Simulation summary

vdW-DF3-opt2 run on Sc2GeTe4 (R-3m) finished: calculated energy band gap = 0.56 eV
HSE06+D3 run on rhombohedral PbSnO3 (lead metastannate) (R-3, No. 148) finished: calculated energy band gap = 2.02 eV; vs measured: PbSnO3 (Fd-3m): band gap 2.8 eV (powder, UV-vis diffuse reflectance)
HSE06 hybrid DFT run on rhombohedral ordered Mg0.5Hg0.5O (R-3m, No. 166) finished: calculated energy band gap = 3.30 eV
HSE06 hybrid DFT run on Mg3HgO4 (Pmn21) finished: calculated energy band gap = 2.57 eV
DD-RSH-CAM run on beta-calcium pentafluoroaluminate finished: calculated energy band gap = 14.32 eV
r²SCAN+rVV10 run on orthorhombic Sr2Zn2GaSi (Fmmm, No. 69) finished: calculated energy band gap = 0.00 eV
HSE06 hybrid DFT run on tetragonal CdBe4Te5 (I-4, No. 82) finished: calculated energy band gap = 2.85 eV
TASK run on KZn2(BO3)Cl2 (R32) finished: calculated energy band gap = 6.05 eV; vs measured: optical gap 6.39 eV (UV absorption)